| Compound | Space group | System | Theory | Remark | Theoretical band gap [eV] | experimental value |
|---|---|---|---|---|---|---|
| orthorhombic PtSi | Pnma, no. 62 | (001)-plane biaxial strain: -3.6% | GGA-PBEsol | - | 0.00 | unstrained PtSi (B31, Pnma): band gap = 0 eV (a metal, no gap) |
| WMoSTe3 | P3m1 | -2.4% biaxial strain in the (0001) plane | rev-vdW-DF2 | - | 0.45 | - |
| tetragonal ordered Sr0.5Ca0.5Zr0.5Ti0.5O3 | P4/n, no. 85 | uniaxial [110] strain of +2.4%, laterally clamped | GGA-PBEsol | - | 2.57 | - |
| Ge2Si | Imm2 | - | GW (G₀W₀@PBEsol) | - | 0.92 | - |
| rhombohedral ordered In0.5Sc0.25Al0.25N | R3m, no. 160 | (0001)-plane biaxial strain: -0.5% | DFT-LDA | - | 1.38 | - |
| tetragonal SiO2 | I41/amd, no. 141 | - | rSCAN | - | 7.02 | SiO2 (amorphous, fused silica): band gap = 9.0 eV (298 K) |
| CsAlH4 | I-4m2 | - | GGA-PBE | - | 4.51 | - |
| LiMnPO4 | I-4 | on the lattice of LiCoPO4 | GGA-PBEsol | - | 2.30 | - |
| rhombohedral KYS2 | R-3m, no. 166 | under uniaxial strain of +1.5% in the [1-100] direction | GGA-PBEsol | - | 2.25 | KYS2 (R-3m): band gap = 4.01 eV (doped, band edge in photoluminescence excitation) |
| monoclinic ordered K0.8Na0.2Cl | C2/m, no. 12 | (001)-plane biaxial strain: -1% | HSE06@PBE | - | 6.32 | - |
| orthorhombic ordered In0.25Ga0.25Al0.5Sb | Pmm2, no. 25 | at 3 GPa | HSE06@PBE | - | 1.20 | - |
| K3RbSeTe4 | Imm2 | - | HSE | - | 1.18 | - |
| monoclinic ordered Ta0.5Nb0.5N | Pm, no. 6 | under uniaxial strain of +2% in the [100] direction | rev-vdW-DF2 | - | 0.00 | - |
| monoclinic Y2ScGaAlN5 | Cm, no. 8 | under uniaxial strain of +0.75% in the [100] direction | vdW-DF-C09 | - | 0.85 | - |
| monoclinic ordered Hg0.75Zn0.25Se0.5Te0.25S0.25 | Pm, no. 6 | (001)-plane biaxial strain: +2% | AM05 | - | 0.00 | - |
| hexagonal YPt4B | P6/mmm, no. 191 | - | optB88-vdW | - | 0.00 | - |
| orthorhombic HfSi2O6 | C222, no. 21 | - | HSE06@PBE | - | 6.64 | - |
| TlGeI3 | R3m | - | HSE06@PBE | - | 1.29 | - |
| trigonal SnSi5C6 | P3m1, no. 156 | (0001)-plane biaxial strain: +2.4% | PBE+D3 | - | 1.12 | - |
| tetragonal LaYAl2O6 | P4/mmm, no. 123 | uniaxial [001] strain of +1.6%, laterally clamped | GGA-PBEsol | - | 2.91 | - |
| trigonal ordered WS1.5Se0.5 | P3m1, no. 156 | (0001)-plane biaxial strain: -2.4% | GW (G₀W₀@PBE) | - | 1.30 | - |
| trigonal ordered In0.5Ga0.5S0.5Se0.5 | P3m1, no. 156 | (0001)-plane biaxial strain: +4.5% | HSE06@PBE | doubtful: a single step from semilocal orbitals may not be sound here | 0.22 | - |
| Na6SbBi | P-6m2 | -0.5% uniaxial strain along [1-100] | rVV10 | - | 0.00 | - |
| trigonal ordered In0.5Ga0.5N | P3m1, no. 156 | - | r²SCAN | - | 0.69 | In0.5Ga0.5N (alloy, wurtzite, P63mc): band gap = 1.75 eV (film, 295 K, optical absorption) |
| W2MoS6 | - | sheet | GFN1-xTB (tight binding) | - | 1.84 | - |
| orthorhombic ordered Mg0.25Cd0.25Zn0.5O | Amm2, no. 38 | (001)-plane biaxial strain: +1.2% | PBEsol+D3(BJ) | - | 0.66 | - |
| CsTlTiF6 | P3m1 | -3% uniaxial strain along [11-20] | PBE0 | - | 5.98 | - |
| tetragonal ThGe2 | I41/amd, no. 141 | (001)-plane biaxial strain: -2.25% | revTPSS | - | 0.00 | - |
| tetragonal Li2LuCl5 | I4/m, no. 87 | - | DFT-LDA | - | 4.70 | - |
| orthorhombic Cu5NiSn2 | Amm2, no. 38 | at 10 GPa | DFT-LDA | - | 0.00 | - |
| Sn3C2Ge | I-4m2 | - | r²SCAN | - | 0.00 | - |
| pseudobrookite-type MgTi2O5 | - | +3% biaxial strain in (001), no Poisson relaxation | GFN1-xTB (tight binding) | - | 1.74 | unstrained MgTi2O5 (pseudobrookite, Cmcm): band gap = 3.4 eV |